Computed values

According to PBE, TaNbO$_{5}$ (tantalum niobium oxide) (space group P1) has an a-axis length of 3.859 Å, a lattice parameter b of 3.954 Å and a lattice parameter c of 6.804 Å. According to PBE, ZrTa$_{3}$Si$_{2}$ (zirconium tantalum silicide) (space group Pmc2$_{1}$) has an a-axis length of 5.149 Å, a lattice parameter b of 6.283 Å and a lattice parameter c of 6.285 Å. At the PBE level, Zr on the Nb site in NbCrP (niobium chromium phosphide) (space group Pnma) (12.5% Zr substitution) (remark: doubtful: the cells may differ in a second way, such as a distortion that only some of them made, so their differences needn't come from the stated change) shows an a-axis length of 6.310 Å, a lattice parameter b of 3.524 Å, a lattice parameter c of 7.419 Å and a relative change in mean atomic volume of 0.846 %. According to PBE+D3(BJ), NbMoS4 (space group Cm) has an a-axis length of 11.81 Å, a lattice parameter b of 3.232 Å, a lattice parameter c of 5.606 Å, a crystallographic density D$_{x}$ of 4.985 g/cm^3, an average nearest-neighbor distance of 2.416 Å and an angle between the a and c axes of the conventional cell of 99.18 deg. According to PBE, In$_{4}$NP$_{3}$ (space group R3m) has an a-axis length of 4.062 Å, a lattice parameter c of 39.91 Å, a crystallographic density D$_{x}$ of 4.946 g/cm^3, an average nearest-neighbor distance of 2.430 Å and a shortest interatomic contact of 2.190 Å. According to r2SCAN, Hg substituting for In in In4Sb3As (space group P-43m) (1 in 16) has an a-axis length of 6.442 Å, an average distance from the dopant site to its 4 nearest neighbors of 2.767 Å and a relative change in mean atomic volume of -0.403 %. At the r2SCAN level, Mn substituting for Ag in LiAgGa2Te4 (space group I-4) (1 in 4) shows an a-axis length of 6.344 Å, a lattice parameter c of 12.09 Å, an average distance from the dopant site to its 4 nearest neighbors of 2.720 Å and a relative change in mean atomic volume of 0.408 %. At the PBE+D3(BJ) level, PbSiAs$_{2}$ (space group R3m) shows an a-axis length of 3.848 Å, a lattice parameter c of 26.04 Å, a crystallographic density D$_{x}$ of 5.746 g/cm^3, an average nearest-neighbor distance of 2.465 Å and an avg. interlayer spacing of 8.680 Å. At the PBEsol level, Ge on the P site (site 2 of 3) in In$_{5}$AlP$_{4}$As$_{2}$ (space group Cm) (1 out of 12) shows an a-axis length of 7.191 Å, a lattice parameter b of 12.51 Å, a lattice parameter c of 7.209 Å, an average distance from the dopant site to its 4 nearest neighbors of 2.552 Å and a relative change in mean atomic volume of 0.695 %. At the PBE level, Ga$_{3}$As$_{2}$Sb (space group P3m1) shows an a-axis length of 4.181 Å and a lattice parameter c of 20.48 Å. According to LDA, the Ag-Cu-Sn compound AgCu$_{2}$Sn (space group P2$_{1}$/m) has an a-axis length of 4.841 Å, a lattice parameter b of 4.346 Å, a lattice parameter c of 5.628 Å, a crystallographic density D$_{x}$ of 9.925 g/cm^3, an average nearest-neighbor distance of 2.597 Å and an angle between the a and c axes of the conventional cell of 91.89 deg. According to PBE, vanadium on the Cr site (site 2 of 3) in Cr$_{5}$Te$_{8}$ (chromium telluride) (space group P$\bar{3}$m1) (10% V substitution) has an a-axis length of 7.896 Å, a lattice parameter c of 6.095 Å, an average distance from the dopant site to its 8 nearest neighbors of 2.816 Å and a relative change in mean atomic volume of -0.533 %. At the PBEsol level, the La-Y-Pd-Zn compound LaYPd$_{5}$Zn$_{5}$ (space group P3m1) shows an a-axis length of 5.295 Å and a lattice parameter c of 8.565 Å. At the LDA level, the Au-Sn compound Au$_{5}$Sn (space group R32) shows an a-axis length of 5.025 Å and a lattice parameter c of 14.39 Å. In experiments on it, a = 5.092, c = 14.333 Å (diffraction). At the PBE level, As on the N site (site 4 of 4) in In$_{2}$GaAlN$_{4}$ (indium gallium aluminum nitride) (space group Pm) (1 out of 16) shows an a-axis length of 5.530 Å, a lattice parameter b of 3.405 Å, a lattice parameter c of 5.954 Å, an average distance from the dopant site to its 4 nearest neighbors of 2.434 Å and a relative change in mean atomic volume of 4.334 %. According to PBE+D3(BJ), Bi on the W site (site 2 of 2) in TaNbW$_{2}$S$_{8}$ (tantalum niobium tungsten sulfide) (space group P1) (1 out of 4) has an a-axis length of 3.332 Å, a lattice parameter b of 5.738 Å, a lattice parameter c of 12.42 Å, an average distance from the dopant site to its 6 nearest neighbors of 2.666 Å and a relative change in mean atomic volume of 5.478 %. According to PBE, a (111) film of In (about 9 Å thick) has an a-axis length of 5.394 Å, an average nearest-neighbor distance of 3.236 Å and a thickness d from the bottommost to the topmost atom of 7.326 Å. According to LDA, Cd on the Al site (site 3 of 3) in Ti-Ta-Al compound TiTaAl$_{6}$ (space group Cmmm) (doped at 1 in 24, biaxially strained by +1.5% in the (001) plane (tetragonal {110})) has an a-axis length of 5.435 Å, a lattice parameter b of 8.615 Å, a lattice parameter c of 5.380 Å, an average distance from the dopant site to its 12 nearest neighbors of 2.853 Å and a relative change in mean atomic volume of 0.678 %. According to PBEsol, In$_{3}$As$_{2}$Sb (space group F222) has an a-axis length of 6.236 Å, a lattice parameter b of 6.239 Å, a lattice parameter c of 18.70 Å, a crystallographic density D$_{x}$ of 5.624 g/cm^3, an average nearest-neighbor distance of 2.680 Å and an In–neighbour distance averaged over the 4 closest atoms of 2.702 Å. According to PBEsol, Fe on the Mn site in SrMnCoAs$_{2}$ (strontium manganese cobalt arsenide) (space group I$\bar{4}$m2) (1 out of 5) (remark: doubtful) has an a-axis length of 3.891 Å, a lattice parameter c of 11.74 Å, an average distance from the dopant site to its 4 nearest neighbors of 2.298 Å and a relative change in mean atomic volume of -0.234 %. At the r2SCAN level, ordered Hg$_{0.5}$Zn$_{0.5}$Se (space group R3m) shows an a-axis length of 4.175 Å, a lattice parameter c of 20.70 Å, a crystallographic density D$_{x}$ of 6.761 g/cm^3, an average nearest-neighbor distance of 2.510 Å and a shortest interatomic contact of 2.441 Å. At the PBEsol level, Ti on the Ta site in ordered Ta$_{0.25}$Nb$_{0.75}$C (space group Pmm2) (1 out of 4) shows an a-axis length of 3.115 Å, a lattice parameter b of 10.66 Å, a lattice parameter c of 5.396 Å, an average distance from the dopant site to its 6 nearest neighbors of 2.217 Å and a relative change in mean atomic volume of -0.506 %. At the PBE+D3(BJ) level, Se (space group P3$_{1}$21) shows an a-axis length of 4.133 Å and a lattice parameter c of 5.122 Å. Measurements on Se (P3121) find a = 4.36, c = 4.95 Å (298 K, crystalline). According to PBE, Zn substituting for Bi (site 2 of 2) in Na2AgBi3S6 (space group P-1) (1 in 6) has an a-axis length of 3.950 Å, a lattice parameter b of 7.165 Å, a lattice parameter c of 10.51 Å, an average distance from the dopant site to its 6 nearest neighbors of 2.654 Å and a relative change in mean atomic volume of -3.364 %.